Q: What does HSE06 give for MgHgIn4S8 in F-43m (+3% biaxial strain in the (110) plane)?
A: The theoretical band gap is 1.5 eV.

Task: estimate the PBE+D3(BJ) result for ordered W0.25Mo0.75S2 in P-6m2, no. 187 (-1% equibiaxial strain in (0001)).
Answer: theoretical band gap 0.8 eV

Task: estimate the PBEsol result for an isolated sheet of GeO.
Answer: theoretical band gap 2.0 eV

Task: estimate the SCAN result for HfZrN2 in C2.
Answer: theoretical band gap 0.0 eV

Task: estimate the PBE0 result for LaYO3 in P3m1.
Answer: theoretical band gap 6.3 eV

Q: What does TPSS give for CrSb2 in Pnnm (on the lattice of NiSb2)?
A: The theoretical band gap is 0.0 eV.
As measured, unstrained CrSb2 (orthorhombic marcasite, Pnnm) has a band gap of 0.14 eV (electrical resistivity).

Q: What does HSE06@PBE give for PbZnSSe in R3m?
A: The theoretical band gap is 1.4 eV.

Task: estimate the LAK result for ordered InTe0.5S0.5 in Fmmm, no. 69.
Answer: theoretical band gap 0.4 eV